r²SCAN+rVV10 predicts that Pt2Bi5 [C2/c] has a volume per atom of 27.0 Å³ per atom.
r²SCAN+rVV10 gives Na2CeCu2Te4 [C2/m] (remark: the magnetic order is undecided) a maximum local magnetic moment of 0.49 Bohr magnetons, a spontaneous magnetization of 0.00 T, an absolute spin polarisation at the Fermi level of 0.00 % and a lowest energy among non-FM spin configurations, referenced to FM of -1 meV per magnetic atom.
r2SCAN meta-GGA gives Na4CuTeO6 [P2/c] a formation energy per atom of -1.54 eV atom⁻¹.
r2SCAN meta-GGA predicts that a (112) slab of Mn3Co4Ge [I4/mmm] has a work function φ of 4.01 eV.
r2SCAN meta-GGA gives an isolated Pd solute atom in Sc3Si5 [P-62m] a ΔH_sol(Pd) of -1.41 eV, a Pd dissolution enthalpy under solute-saturated conditions of 0.14 eV and a lattice volume change per dissolved palladium atom of 4.5 Å^3.
r2SCAN meta-GGA predicts that Ti4VSiSb2 [I4/mcm] has a magnetic moment per atom of 0.00 Bohr magnetons per atom.
r2SCAN meta-GGA gives Rb2HgCl2F2 [I4/mmm] (remark: or more) a maximum eigenvalue of the hole effective-mass tensor of 50 m_0.
r2SCAN meta-GGA gives a (310) slab of Mn4Co11Ge5 [I4/m] a surface energy per unit area of 2.10 J m-2.
a fit to the RPA's screening (on r²SCAN's bands) gives SrLaAlO4 [P2_12_12_1] a range-separation parameter μ of 1.40 Å⁻¹.
HSE06 hybrid DFT gives Sr3P2 [I-42d] a computed band gap of 0.62 eV.
DD-r²SCANH with spin-orbit coupling gives Ca2YSbO6 [R-3] a smallest vertical gap relative to the band gap Eg, both from DD-r2SCANH of 0.29 eV.
r²SCAN+rVV10 gives OsGa3 [P4_2/mnm] a modulus of rigidity (G) of 80 GPa and a Young's modulus E of 201 GPa.
In the lab, Bi2WO6 (C2/m) shows a volume of 14.40 Å³/atom (diffraction). r2SCAN meta-GGA gives Bi2WO6 [C2/m] a volume per atom of 13.8 Å³ per atom.
r2SCAN meta-GGA predicts that LuTa3O9 [P2_1/m] (remark: without LO-TO splitting) has a top zone-centre optical mode of 956 cm^-1.
HSE06 hybrid DFT predicts that In2TeSe2 [I4_1md] (carriers: electrons) has a minimum direct CB1–CB2 splitting near the CBM (HSE06, up to 5 eV) of 0.49 eV.
HSE06 hybrid DFT predicts that Be2GeSiN4 [I-4] has a computed minimum vertical gap between the valence and conduction bands of 4.83 eV, a computed Eg (with SOC) of 4.70 eV, a crystal density of 4.17 g/cm³ and an E_hull (compound itself excluded from the hull) of 8 meV/atom.
QSGW with the vertex predicts that BaGe3O4 [P-62c] has a QP energy gap at the vertex-corrected QSGW level of 4.22 eV and a smallest direct gap in vertex-corrected quasiparticle self-consistent GW of 4.22 eV.
r2SCAN meta-GGA predicts that DyNiAl2 [Cmcm] has a volume per atom of 17.6 Å³ per atom.
DFT (PBEsol) gives Ti4Ge3Si [P21/m] a formation energy per atom of -0.71 eV atom⁻¹.
HSE06 hybrid DFT predicts that V_{O}^{0} in YAM (Y4Al2O9) (oxygen chemical potential at its upper limit) has an E_f of 5.80 eV.
r²SCAN+rVV10 gives BaLa5Te8 [I-4] a B0 of 51 GPa.
r2SCAN meta-GGA gives the (0001) surface of Ti2InC [P63/mmc] a surface energy per unit area of 1.89 J m-2.
r²SCAN+rVV10, harmonic predicts that Bi2MnTe4 [R-3m] has a lowest zone-centre optical mode frequency calculated with r2SCAN (negative if imaginary) of 29 cm^-1, a r2SCAN frequency of the highest-lying Γ phonon before the LO-TO correction of 157 cm^-1, a r2SCAN frequency of the softest cell-doubling mode (imaginary shown as negative) of 14 cm^-1, a r2SCAN most negative phonon frequency (0 if no imaginary modes) of 0 cm^-1, a phonon cutoff frequency from r2SCAN of 161 cm^-1 and a phonon DOS centroid (r2SCAN) of 89 cm^-1.
r2SCAN meta-GGA predicts that Cd3SeS2 [Cmc21] has a magnetic moment per atom of 0.00 Bohr magnetons per atom.